Computed values

In4Te5O [#8] was studied in r²SCAN, where its electron effective mass m* equals 0.19 mₑ.

Fe2Ni2O [#65] was studied in GGA-PBEsol, where its largest Ni–ligand distance in the first coordination shell equals 1.913 Å.

Within mBJ, ZrGeSiO6 [#3] (lattice parameters set to TiGeSiO6 values) (remark: doubtful) is found to have an electron effective mass m* of 4.48 mₑ.

In the lab, SiO2 (C2221) shows a volume of 15.08 Å³/atom (diffraction). orthorhombic tridymite (SiO2) [#20] was studied in RPBE, where its cell volume per atom equals 15 Å³ per atom.

YIn2GaN4 [#139] was studied in r²SCAN, where its theoretical direct band gap equals 0.987 eV.

BiInSe2Te [R3m] was studied in r2SCAN+D3(BJ), where its hole effective mass m_h* harmonically averaged over directions equals 0.465 mₑ.

Within GGA-PBE, GeMn2O4 [#227] (remark: not the ground state; doubtful) is found to have a near-Fermi-level density of states (DOS, window half-width ≈ 0.4 eV) of 0.175 states/eV per atom and a spin polarization near the Fermi level of 55.63 %.

Within HSE03, a 2D slab of TaVMo2Se8 is found to have a net magnetization of 0.2 μ_B/atom.

Within GGA-PBEsol, Sc4Co7Ge6 [Im-3m] (+1.6% uniaxial strain along [111]) is found to have a near-Fermi-level density of states (DOS, window half-width ≈ 0.4 eV) of 0.595 states/eV per atom.

Fe3SnGe [#160] ((0001) biaxial strain, ε = -0.75%) was studied in MACE-MPA-0 (machine-learned potential), where its ΔE vs. the undeformed cell equals 1.327 meV per atom and its mean in-plane normal stress in the tension-positive convention equals -1.931 GPa.

Within GGA-PBE, VWN2 [Imm2] is found to have a near-Fermi-level density of states (DOS, window half-width ≈ 0.2 eV) of 0.524 states/eV per atom and a mean magnitude of the group velocity on the Fermi surface of 3.869 10⁵ m/s.

Within PET-MAD-S 1.6 (machine-learned potential), MoAl2B2 [#44] is found to have a ΔE_f of 0.0 eV atom⁻¹.

HfZrN2O [#8] ((010) biaxial strain, ε = +3%) was studied in r²SCAN, where its cell volume per atom equals 12 Å³ per atom.

Pb2ScTaO6 [Pmm2] was studied in GGA-PBE, where its cell volume per atom equals 14 Å³ per atom.

Li2HfVO4 [P4/mmm] was studied in GGA-PBE, where its near-Fermi-level density of states (DOS, window half-width ≈ 0.2 eV) equals 0.254 states/eV per atom, its spin polarization near the Fermi level equals 48.53 % and its largest atomic spin magnetic moment equals 1.454 μB.

HfTi4Al2N7 [R3m] was studied in GGA-PBE, where its theoretical density equals 6.429 g/cc, its average nearest-neighbor distance ⟨d_NN⟩ equals 2.102 Å, its lattice constant a equals 2.999 Å, its c-axis length equals 51.94 Å and its mean Al-site bond distance (CN = 6) equals 2.079 Å.

Within MACE-MPA-0 (machine-learned potential), Nb3VC2 [#156] is found to have a cell volume per atom of 13 Å³ per atom.

CdHgZr2S6 [#155] ((0001) biaxial strain, ε = -1.6%) was studied in PBE0@PBE, where its theoretical energy gap equals 2.6 eV.

Within GFN1-xTB (tight binding), InGaN2 [#156] (+2.4% uniaxial deformation along [0001]) (remark: without LO-TO splitting) is found to have a highest-frequency Γ mode without LO–TO splitting of 449 cm-1.

Within MACE-MPA-0 (machine-learned potential), CoNi2Cu2 [#160] is found to have a cell volume per atom of 11 Å³ per atom.

Pb3ZrTi2O9 [#6] ((010) biaxial strain, ε = +3%) was studied in rSCAN, where its theoretical direct band gap equals 2.630 eV.

Within MACE-MPA-0 (machine-learned potential), GeSiO4 [#65] (+1.2% uniaxial deformation along [001]) is found to have a ΔE vs. the undeformed cell of 1.866 meV per atom and a uniaxial stress σ (positive in tension) of 5.542 GPa.

TaTe4 [#124] was studied in r²SCAN, where its polycrystalline shear modulus in the Voigt-Reuss-Hill approximation equals 23.81 GPa, its Young's modulus (Voigt–Reuss–Hill average) equals 59.22 GPa, its C11 equals 84.62 GPa, its C12 equals 18.57 GPa, its C13 equals 9.92 GPa and its C33 equals 100.5 GPa.

Within PET-OMat-S (machine-learned potential), alpha-LiAlO2 [#166] (+1% uniaxial deformation along [0001]) is found to have a lowest q = 0 optical phonon frequency ν_opt (minus sign if imaginary) of 215.7 cm-1.

Sr3FeN3 [#176] was studied in GGA-PBE (remark: not the ground state; doubtful: it includes the strain energy of another functional's geometry), where its ΔE_f equals -0.9 eV atom⁻¹.

Within GGA-PBEsol, Y3Sc2AlN6 [Cm] (+1.6% biaxial strain in the (100) plane, other dimensions held) is found to have a ΔE vs. the undeformed cell of 8.569 meV per atom and a mean in-plane normal stress in the tension-positive convention of 6.809 GPa.

IrCo3Si4 [R3] (-3% biaxial strain in the (0001) plane) was studied in GGA-PBE (remark: without LO-TO splitting), where its highest-frequency Γ mode without LO–TO splitting equals 440 cm-1.

In the lab, unstrained MoTe2 (P63/mmc) shows a smallest direct gap of 1.03 eV (room-temperature photoluminescence). Within rev-vdW-DF2, 2H-MoTe2 (ε = +2% along [11-20], all other strain components zero) is found to have a theoretical direct band gap of 0.956 eV.

Within GFN1-xTB (tight binding), SnSi4C3Ge2 [#160] is found to have a cell volume per atom of 16 Å³ per atom.

PbCdSeTe [#160] (+0.8% uniaxial deformation along [0001]) was studied in AM05, where its cell volume per atom equals 28 Å³ per atom.

In3Ga [#65] was studied in optB86b-vdW, where its cell volume per atom equals 25 Å³ per atom.

As measured, Fe (Fm-3m) has a volume of 11.58 Å³/atom (diffraction). Within PET-OMat-S (machine-learned potential), Fe [#225] is found to have a cell volume per atom of 10 Å³ per atom.